Calculated properties

crystal; symmetry; case; theory; remark; result; experiment
SnSTe; Pm; two-dimensional crystal, 1 layer; PBE+D3(BJ); doubtful; WF 5.52 eV; -
BaPtSi₃; I4mm; -; optB88-vdW; -; N(E) within ~0.4 eV of EF 0.318 states/eV per atom; -
tetragonal SrHfO₃; I4/mcm; -; DFT-PBE; doubtful: it includes the strain energy of another functional's geometry; formation energy -3.44 eV per atom; SrHfO3 (Pnma): formation enthalpy -1784 kJ/mol (298 K, Kubaschewski's thermochemical tables)
WMoS₂Se₂; P3m1; -; HSE06@PBE; -; "theoretical largest energy gap near the Fermi level 1.218 eV; theoretical HOMO-LUMO gap 1.218 eV"; WMoS2Se2 (alloy, P63/mmc): optical gap 1.74 eV (nanostructure, UV-Vis absorbance)
chalcopyrite BeSnP₂; -; -; DFT-PBE; -; theoretical smallest direct gap 1.077 eV; -
cubic BAs; -; carbon atom occupying a boron lattice site, 1 in 27; PBEsol+D3(BJ); -; "theoretical largest energy gap near the Fermi level 0.558 eV; theoretical HOMO-LUMO gap 0.000 eV"; undoped BAs (cubic (zinc blende), F-43m): band gap 1.82 eV (single crystal, 300 K, UV-visible absorption)
Pt₅S₃Se₇; P3m1; bismuth atom occupying a selenium lattice site (site 6 of 7), 1 in 21; PET-OMAD-S (machine-learned potential); doubtful: it includes the strain energy of another functional's geometry; energy of substitution 0.45 eV; -
Ga₄Se₃S; -; two-dimensional crystal; HSE06@PBE; -; theoretical electronic band gap 3.02 eV; -
Ba₂SrTi₃O₉; Amm2; -; DFT-PBEsol; -; "length of lattice vector a 3.940 angstrom; cell parameter along the b axis 5.626 angstrom; unit-cell edge length c 16.90 angstrom"; -
TaVO5; P21/m; (010) surface, 7.4 Å film; vdW-DF-cx; -; theoretical smallest direct gap 1.752 eV; -
Zr₂CN; R3̄m; silicon atom occupying a carbon lattice site, 1 in 8; DFT-r2SCAN; -; N(E) within ~0.4 eV of EF 0.273 states/eV per atom; -
FeNiS₄; P2/m; (110) surface plane, 10.8 Å film; DFT (LDA); doubtful; surface energy γ 0.66 J/m^2; -
HgP₄; P2₁/c; (010) surface plane, 13.0 Å film; r2SCAN+rVV10; -; electron affinity 4.40 eV; -
CdZnSSe; Pmm2; under +0.75% of biaxial strain in the (100) plane ({100} on the underlying tetragonal axes); HSE06@PBE; -; "theoretical largest energy gap near the Fermi level 1.840 eV; theoretical HOMO-LUMO gap 1.840 eV"; Cd0.5Zn0.5S0.5Se0.5 (wurtzite, P63mc): band gap 2.43 eV (film, 300 K, optical transmission)
TiNb7N8; Pmm2; -; DFT-r2SCAN; -; "length of lattice vector a 2.965 angstrom; cell parameter along the b axis 11.05 angstrom; unit-cell edge length c 5.140 angstrom"; -
wurtzite InAs; P6₃mc; (112̄0) surface plane, 6.6 Å film; DFT-PBE; -; "mean distance to the closest neighbouring atom 2.656 angstrom; slab thickness between the outermost nuclei 4.834 angstrom; shortest interatomic distance d_min 2.633 angstrom"; -
Ag5CuSn2; Pm; Li substituting for Ag (site 1 of 5), 1 in 20; DFT-PBEsol; -; "length of lattice vector a 5.008 angstrom; cell parameter along the b axis 4.678 angstrom; unit-cell edge length c 5.942 angstrom; average nearest-neighbor distance at the 12-coordinate dopant site 2.894 angstrom; atomic volume change ΔΩ/Ω0 -0.491 %"; -
SnS; Pnma; (110) surface plane, 3.8 Å film; WC; -; electron affinity 4.19 eV; SnS (Pnma): electron affinity 3.65 eV (single crystal, 300 K, XPS and IPES)
Ag2Al5; R-3m; neutral Al vacancy (site 1 of 3), 28-atom cell; DFT-PBEsol; -; N(E) within ~0.4 eV of EF 0.327 states/eV per atom; -
1T-PtSe₂; -; two-dimensional crystal, 3 layers; DFT (LDA); doubtful; N(E) within ~0.2 eV of EF 0.194 states/eV per atom; -
TaNbP₂O₁₀; P4mm; -; DFT-PBE; -; volume per atom 12.4 Å³/atom; -
TiNiSi₄; R3̄m; neutral nickel vacancy, 24-atom cell; DFT-PBE; -; N(E) within ~0.4 eV of EF 0.406 states/eV per atom; -
In₃Ga₃As₅Sb; Pm; -; MS2; doubtful: it includes the strain energy of another functional's geometry; formation energy -0.22 eV per atom; -
BN; P-6m2; -; DFT (LDA); -; formation energy -1.51 eV per atom; BN (phase not stated): formation enthalpy -254.4 kJ/mol (298 K)
ScAlO₃; R3̄; -; rigid-ion Morse (force field); -; "GH 103.9 GPa; E_VRH 272.1 GPa; single-crystal elastic constant C11 406.4 GPa; single-crystal elastic constant C12 158.6 GPa; single-crystal elastic constant C13 152.0 GPa; single-crystal elastic constant C33 400.0 GPa"; ScAlO3 (perovskite, Pnma): shear modulus 140 GPa (isotropic aggregate value)
Al2SeS; -; neutral Se vacancy in a sheet, 36-atom cell, from the pure elements; PBE+D3; doubtful: it includes the strain energy of another functional's geometry; ΔEf 2.61 eV; -
TaMoCuAl₅; P4/mmm; germanium atom occupying an aluminum lattice site (next to 6 Al, 2 Cu, 2 Mo and 2 Ta), 1 in 20; DFT-PBEsol; -; "length of lattice vector a 3.781 angstrom; unit-cell edge length c 8.324 angstrom; average nearest-neighbor distance at the 12-coordinate dopant site 2.788 angstrom; atomic volume change ΔΩ/Ω0 -0.288 %"; -
rock-salt ScN; Fm-3m; -; PET-OMat-S (machine-learned potential); -; formation energy -1.97 eV per atom; formation enthalpy -285 kJ/mol, or -1.48 eV/atom (298 K)
CoNiSi₂; -; (110) slab, about 9 Å thick ({110} on the underlying tetragonal axes), with Fe for the outermost Co; DFT-PBE; -; WF 4.82 eV; -
Sr₂CN₂Cl₂; C2/m; (100) surface plane, 4.8 Å film; DFT-PBEsol; -; "mean distance to the closest neighbouring atom 2.004 angstrom; slab thickness between the outermost nuclei 3.219 angstrom; shortest interatomic distance d_min 1.235 angstrom"; -
Cu3ZrZn2; P-3m1; -; SevenNet-0 (machine-learned potential); -; volume per atom 14.6 Å³/atom; -
NaSr₂LaTi₄O₁₂; P4̄2m; neutral titanium vacancy, 40-atom cell; DFT-PBE; -; "average outward relaxation of the first-neighbor shell around the defect 0.099 angstrom; max. displacement of host atoms 0.277 angstrom"; -